Simulation summary

monoclinic Cs3BAsP in Cc / hybrid DFT (HSE06) / computed lowest direct bandgap: 2.38 eV / density ρ: 3.67 g/cm³ / energy relative to competing phases: -1 meV per atom
tetragonal Ba5Te4Se in I4/m / r2SCAN+rVV10 / density ρ: 5.08 g/cm³ / energy relative to competing phases: 12 meV per atom / E_coh: 4.54 eV per atom
Ca(O2)2 in C2/m / r2SCAN+rVV10 (remark: the magnetic order is undecided) / highest magnetic moment on any atom: 0.34 Bohr magnetons / volume magnetization μ0M: 0.37 T / spin polarization ratio at the Fermi energy (absolute value): 100 % / ferromagnetic stabilization energy relative to the lowest competing magnetic order: 0.0 meV per magnetic atom
monoclinic Li5Ni3O8 in P2/c / DFT (r2SCAN) / magnetic moment: 0.00 Bohr magnetons per atom
cubic RbCo2F6 in F-43m / r2SCAN+U / cell volume per atom: 14.0 Å³/atom
trigonal IrF9 in P-3m1 / DFT-PBE / density ρ: 2.71 g/cm³ / energy relative to competing phases: -2 meV per atom / E_coh: 2.83 eV per atom
Na2Fe5F12 in P-1 / r2SCAN+U / E_f: -2.58 eV per atom
tetragonal WNBr3 in P-42_1m / r2SCAN+rVV10 / G: 12 GPa / modulus of elasticity: 30 GPa
tetragonal Sr2Ca2Ag in I4/mmm / DFT (r2SCAN) / cell volume per atom: 40.1 Å³/atom
trigonal K3AlSb2O6 in P-3m1 / DFT (r2SCAN) / E_f: -1.93 eV per atom
trigonal TlBiTe2 in P-3m1 / r2SCAN+rVV10 / exothermicity of the O2 uptake reaction: 3.61 eV per molecule / O2 uptake by weight in the first reaction step: 6.0 %
hexagonal Ta5Os3C in P6_3/mcm / DFT (r2SCAN) / magnetic moment: 0.00 Bohr magnetons per atom
sapphire (Al2O3) / DFT (r2SCAN) / G: 165 GPa / modulus of elasticity: 407 GPa; vs experiment: shear modulus = 163 GPa (corundum, polycrystal, 298 K), Young's modulus = 400 GPa (corundum)
KBr2F in P4/mmm / DD-r2SCANH with spin-orbit coupling / computed band gap: 3.74 eV
cubic Y3Al in Pm-3m / DFT-PBE / E_f: -0.19 eV per atom
tetragonal PTeO4F in P4/n / hybrid DFT (HSE06) / computed lowest direct bandgap: 5.84 eV
tetragonal AgPbSF in P4bm / DD-r2SCANH with spin-orbit coupling / computed band gap: 2.46 eV
monoclinic NaLiGeO3 in Cc / DFT (r2SCAN) / magnetic moment: 0.00 Bohr magnetons per atom
wurtzite MnSe / hybrid DFT (HSE06) / computed lowest direct bandgap: 3.32 eV; vs experiment: MnSe (P63mc): band gap = 3.5 eV (nanostructure, optical gap)
γ′-Ni3Al / DFT-PBE / cell volume per atom: 11.3 Å³/atom
monoclinic Li2TiS3 in C2/m / DFT-PBE / density ρ: 2.65 g/cm³ / E_coh: 4.31 eV per atom
rhombohedral FeCrF6 in R-3 / DFT-PBE / highest magnetic moment on any atom: 3.83 Bohr magnetons / volume magnetization μ0M: 0.22 T / ferromagnetic stabilization energy relative to the lowest competing magnetic order: -128 meV per magnetic atom
hexagonal LuPt2B in P6_222 / DFT (r2SCAN) / bulk modulus B: 182 GPa
tetragonal LiVH4 in P4/mmm / DFT (r2SCAN) / cell volume per atom: 6.9 Å³/atom
tetragonal NaYVO4 in P-42_1m / hybrid DFT (HSE06) / computed lowest direct bandgap: 3.32 eV / density ρ: 4.47 g/cm³
tetragonal ZnBe4O5 in I-4m2 / DFT (r2SCAN) / E_f: -2.64 eV per atom
inverse spinel NiIn2S4 in Imma / r2SCAN+rVV10 / magnetic moment: 0.00 Bohr magnetons per atom
cubic V2SiO4 in Fd-3m, gap: HSE06, wavelength: 589, thickness: 500 / r2SCAN+U with independent particles and HSE06's gap, where absorption reaches 1 per μm / absorption onset (α = 1 μm⁻¹): 3.11 eV
monoclinic AcPt2Sn2 in P2_1/m / DFT (r2SCAN) / density ρ: 12.03 g/cm³ / energy relative to competing phases: -72 meV per atom / E_coh: 5.27 eV per atom / density of states at the Fermi level: 0.48 per eV per atom
orthorhombic ZrPd3Si3 in Cmcm / DFT (r2SCAN) / density ρ: 7.78 g/cm³ / energy relative to competing phases: 6 meV per atom / E_coh: 5.30 eV per atom / density of states at the Fermi level: 0.25 per eV per atom
tetragonal Ti4H3 in P-4m2 / DFT (r2SCAN) / E_f: -0.32 eV per atom
orthorhombic EuGe in Cmcm / DFT-PBE / cell volume per atom: 26.3 Å³/atom